Simulation summary

Formula & Symmetry & Theory & Computed energy gap [eV] & expt. \\
\hline
PbMnZrO5 & Pbam & r2SCAN+U+rVV10 & 1.09 & - \\
Al$_{3}$OF$_{7}$ & Cmcm, orthorhombic & GW (G₀W₀@r2SCAN) & 11.64 & - \\
AgInTe2 & P-4m2 & r2SCAN meta-GGA & 0.25 & AgInTe2 (I-42d): band gap 0.96 eV \\
SrNiHf₂O₆ & C2/m & r2SCAN+U & 3.12 & - \\
PbF$_{4}$ & I4/mmm, tetragonal & HSE06 hybrid DFT & 3.91 & - \\
KP & P2$_{1}$2$_{1}$2$_{1}$, orthorhombic & HSE06 hybrid DFT & 1.81 & - \\
CoRh2Te4 & Fd-3m & HSE06 hybrid DFT & 0.45 & - \\
LaSc2NbS6 & P21/c & r2SCAN+rVV10 & 0.57 & - \\
NiTh$_{5}$N$_{4}$ & Cmcm, orthorhombic & r2SCAN meta-GGA & 0.00 & - \\
Cs4BaAu6 & R-3c & HSE06 hybrid DFT & 1.56 & - \\
MgSn(AsO$_{4}$)$_{2}$ & C2/m, monoclinic & HSE06 hybrid DFT & 3.68 & - \\
Cu4(SO4)Te & P-1 & r2SCAN+rVV10 & 0.00 & - \\
Sc2InN2 & R3m & r2SCAN meta-GGA & 0.00 & - \\
Rb$_{2}$PtCr$_{2}$Se$_{4}$ & Fmmm, orthorhombic & HSE06 hybrid DFT & 1.85 & - \\
Ca$_{3}$ScMoO$_{6}$ & R$\bar{3}$c, rhombohedral & HSE06 hybrid DFT & 2.23 & - \\
ordered Mg$_{0.5}$Zn$_{0.5}$Te & Pna2$_{1}$, orthorhombic & HSE06 hybrid DFT & 2.74 & - \\